According to TPSS, Ba₂ZrTiO₆ (Fm3̄m, no. 225) (remark: doubtful) has a harmonic mean of the directional hole effective masses of 1.214 m0.

According to SevenNet-l3i5 (machine-learned potential), InGaAl₂O₆ (R3, no. 146) has an elastic constant C44 of 87.31 GPa, a ν (Hill average) of 0.282, a longitudinal sound velocity vl (polycrystalline) of 7.645 km/s, a S-wave velocity of the polycrystalline material of 4.214 km/s and a Debye temperature from elastic constants of 648.8 K.

At the PBE level, Pd₂SeTe (P6̄m2, no. 187) (-1% equibiaxial strain in (0001)) (remark: without LO-TO splitting) shows an ω_max(Γ) of 167 1/cm.

At the PBE level, cubic barium metastannate (Pm3̄m, no. 221) (+1.2% equibiaxial strain in (110)) shows an average volume per atom of 14.8 A^3/atom. Experimentally, unstrained BaSnO3 (Pm-3m) has a volume of 13.87 Å³/atom (diffraction).

At the Stillinger-Weber (force field) level, zinc-blende CdS (F-43m) (-0.5% biaxial strain in the (110) plane) shows an elastic strain energy of 0.523 meV/atom and a mean biaxial stress (tension positive) of -0.678 GPa.

According to PET-OMAD-S (machine-learned potential), Ga2AlSb3 (P63mc) has an E_rel (reference: P3m1 ordering, 17% unlike pairs) of 0.766 meV/atom.

At the PBEsol level, ZnReN₂ (P6₃/mmc, no. 194) shows an E_f of 0.04 eV atom⁻¹.

At the PBEsol level, C15 ScAl₂ (Fd3̄m, no. 227) (+1.5% equibiaxial strain in (001)) shows a lowest zone-center optical phonon frequency (negative if imaginary) of 150.6 1/cm.

At the LDA level, a nanosheet of WMoO₆ (remark: doubtful) shows a valence band maximum below the vacuum level of 8.34 eV.

At the WC level, Mg₂Cd₂Se₃Te (Cm, no. 8) (+2.4% equibiaxial strain in (001)) shows a calculated Eg of 0.91 eV.

According to r2SCAN, Ga₆AlSb₇ (Imm2, no. 44) has an effective mass of electrons of 0.03 m0.

At the r2SCAN level, In3Ga2P2As3 (R3m) (-0.5% biaxial strain in the (0001) plane) shows an average volume per atom of 24.9 A^3/atom.

At the GW (G₀W₀@PBE) level, caesium lead chloride (R3m, no. 160) (+1% equibiaxial strain in (0001)) shows a calculated Eg of 3.16 eV.

At the LDA level, 2H-elemental silicon (+0.5% equibiaxial strain in (101̄0)) (remark: doubtful: the gap is so narrow that the bands may be inverted) shows an effective mass of electrons of 0.27 m0. Measurements on unstrained Si (Fd-3m) find an electron mass of 0.26 mₑ (a conductivity mass).

According to AM05, alpha-calcium difluoride has an average volume per atom of 13.5 A^3/atom. In experiments on it, the volume is 13.59 Å³/atom (diffraction).

At the GW (G₀W₀@PBEsol) level, Hf₂ZrSe₆ (P3̄m1, no. 164) (+1.6% equibiaxial strain in (0001)) shows a calculated Eg of 0.85 eV.